At the r2SCAN+D3(BJ) level, GaBr2I (P-1) (at 2 GPa) shows a calculated min. direct gap of 2.994 eV.

At the r2SCAN level, beta-TaNO (P21/c) shows a calculated min. direct gap of 2.548 eV. In experiments on it, the smallest direct gap is 2.67 eV (powder, optical).

At the PBEsol level, Au₂Sr₄AsP (P2/m, No. 10) shows a shear modulus (VRH average) of 17.79 GPa, a Young's modulus (Voigt–Reuss–Hill average) of 45.37 GPa, a ν_VRH of 0.275, a polycrystalline P-wave velocity of 3.145 km s⁻¹ and a transverse elastic wave velocity in the polycrystal of 1.753 km s⁻¹.

At the LDA level, TiSi₂C₃ (I4̄m2, No. 119) ([001] axis strained by +1.5%, remaining dimensions unchanged) shows an elastic strain energy of 2.313 meV per atom and a uniaxial stress (tension positive) of 5.040 GPa.

According to PBEsol, AlOsMoLi (F4̄3m, No. 216) (biaxial ε∥ = +1.2%, (001) plane) has a lowest optical phonon frequency at Γ (imaginary shown as negative) of 182.7 cm⁻¹.

At the r2SCAN+rVV10 level, Heusler SnCo₂Mn shows a density of states N(E) averaged over approximately EF ± 0.2 eV of 0.410 states/eV per atom, an average electron speed at the Fermi level of 5.030 10⁵ m/s, a spin polarization near the Fermi level of 24.59 % and a maximum site-projected spin moment of 3.439 μ_B. As measured, SnCo2Mn (Fm-3m) has an ordered moment of 3.6 μB (L2_1, for Mn).

According to LDA, SnTl₂ZnAs₄ (I4̄2m, No. 121) (remark: without LO-TO splitting) has a maximum zone-center phonon frequency (no LO-TO splitting) of 228 cm⁻¹.

At the PET-OMat-S (machine-learned potential) level, Mn2FeIn (F-43m) (remark: not the ground state) shows a volume per atom of 14.2 Å³ per atom.